compound  symmetry  system  functional  remark  result  measured
Ga2In5N7  R3m, #160  -  DFT-r2SCAN  -  K0 150 GPa  -
ZrNi2Si  P63/mmc  -  MS-PBEl  -  calculated bandgap 0.0 eV  -
ScSiTe3  R-3, #148  -  SevenNet-0+D3(BJ) (machine-learned potential)  -  E_f -0.7 eV atom⁻¹  -
CoRu2Sb  Fm-3m  +1% biaxial strain in the (111) plane  r²SCAN+rVV10  -  average DOS within approximately ±0.2 eV of the Fermi level 0.884 states/eV per atom; mean Fermi velocity ⟨vF⟩ 2.624 10⁵ m/s; spin polarization near the Fermi level -14.68 %; maximum local spin moment 1.977 μ_B; μ_orb of the most magnetic element 0.099 μ_B; energy difference ΔE with respect to the unstrained lattice 3.708 meV/atom  -
Cu2CaTe2  P-3m1, #164  -  SCAN  doubtful  conduction-band effective mass 0.41 m_e  -
Rb2GeBr2I2  I4/mmm  -1% biaxial strain in the (001) plane  DFT-r2SCAN  -  calculated bandgap 1.3 eV  -
ZnPt3V2  P4/mmm, #123  -  PET-OMat-S (machine-learned potential)  -  elastic stiffness coefficient c44 101.2 GPa; ν_VRH 0.293; polycrystalline longitudinal elastic wave velocity vl 4.825 km/s; polycrystalline shear wave velocity 2.611 km/s; θD from elastic constants 356.4 K  -
Ag2InSbSe4  Cccm  -  DFT-r2SCAN  -  volume per atom 23 Å^3/atom  -
brownmillerite In2Ba2O5  -  (001)-plane biaxial strain: -0.5%  DFT-r2SCAN  doubtful  harmonic average of the effective mass of holes over crystal directions 0.716 m_e  -
Ta2VCo3  P63/mmc  -  MACE-MPA-0 (machine-learned potential)  -  modulus of rigidity (Hill average) 80.74 GPa; VRH-averaged elastic modulus E 215.1 GPa; elastic stiffness coefficient c11 350.2 GPa; elastic stiffness coefficient c12 152.9 GPa; elastic stiffness coefficient c13 143.7 GPa; elastic stiffness coefficient c33 343.7 GPa  -
β-TeO3  -  ε_[0001] = -1.6%, uniaxial  DFT-HSE06  -  calculated minimum vertical band gap 3.111 eV; harmonic average of the effective mass of holes over crystal directions 3.567 m_e; energy difference ΔE with respect to the unstrained lattice 2.081 meV/atom; stress along the uniaxial loading direction (positive for tension) -3.515 GPa  -
GaAlSb2  P3m1  -  r²SCAN+SOC  -  harmonic average of the effective mass of holes over crystal directions 0.109 m_e  -
Al4Si2SeS  Aem2, #39  -  DFT-r2SCAN  -  volume per atom 23 Å^3/atom  -
BaSi2  P6/mmm, #191  -  rev-vdW-DF2  -  volume per atom 25 Å^3/atom  volume 26.87 Å³/atom (diffraction)
Ir3Ca5S12  P-62m, #189  ε_[1-100] = -0.8%, uniaxial  DFT-HSE06  -  volume per atom 20 Å^3/atom  -
TiPo  P63/mmc  -  DFT-PBEsol  -  volume per atom 23 Å^3/atom  volume 22.66 Å³/atom (diffraction)
InTi2Hf2  Pmmm, #47  (001)-plane biaxial strain: -2%  DFT-r2SCAN  doubtful  energy difference ΔE with respect to the unstrained lattice 9.581 meV/atom  -
Hf2Cu2GeSiAs2  P-4m2  -  DFT-PBEsol  -  average DOS within approximately ±0.2 eV of the Fermi level 0.163 states/eV per atom; modulus of rigidity (Hill average) 80.38 GPa; VRH-averaged elastic modulus E 202.0 GPa; elastic stiffness coefficient c11 251.4 GPa; elastic stiffness coefficient c12 93.09 GPa; elastic stiffness coefficient c13 93.35 GPa  -
In3MgBa4  R-3m, #166  -  DFT-PBEsol  -  calculated density 5.172 g/cm^3; mean distance to the closest neighbouring atom 3.599 angstrom; lattice parameter along the a axis 5.928 angstrom; c 29.06 angstrom; mean first-shell distance at the Ba site 3.776 angstrom  -
FeRh2Ga3  P4/mmm  -  DFT-r2SCAN  -  volume per atom 13 Å^3/atom  -
Sn2HgMgAs4  I-4, #82  -  WC  -  E_f -0.2 eV atom⁻¹  -
lapieite (NiCuSbS3)  -  (001)-plane biaxial strain: -0.5%  DFT-PBEsol  doubtful: the gap is so narrow that the bands may be inverted  harmonic average of the effective mass of holes over crystal directions 0.578 m_e  -
SrRuO3  P21/m  -  DFT-PBEsol  doubtful  conduction-band effective mass 2.83 m_e  -
Fe2TaSc2  Cmmm, #65  -  r²SCAN+rVV10  -  volume per atom 17 Å^3/atom  -
Pt2Si  I4/mmm  -  DFT-PBEsol  -  volume per atom 15 Å^3/atom  volume 15.49 Å³/atom (diffraction)
2H-LiTaS2  P63/mmc  -1% uniaxial strain along [1-100]  HSE06@PBE  -  calculated bandgap 1.1 eV  -
InPtTi  P-62m, #189  -  DFT-r2SCAN  -  net magnetic moment μ 0.2 μB/atom  -
Si2H2Cl4  P21/c  -  r²SCAN+D3(BJ)  -  lowest zone-centre optic mode frequency (negative when imaginary) 31.85 1/cm  -
BiCdO2F  P2_1/m, #11  -  HSE06+D3  -  calculated minimum vertical band gap 3.976 eV  -
BeMg2S2Te  Cmc2_1, #36  -  PET-OMat-S (machine-learned potential)  -  volume per atom 23 Å^3/atom  -
C16H28CuN2O2  C2/c, #15  -  vdW-DF  -  net magnetic moment μ 0.0 μB/atom  -
CoSr2O3H  Immm, #71  -  DFT-PBEsol  -  volume per atom 12 Å^3/atom  -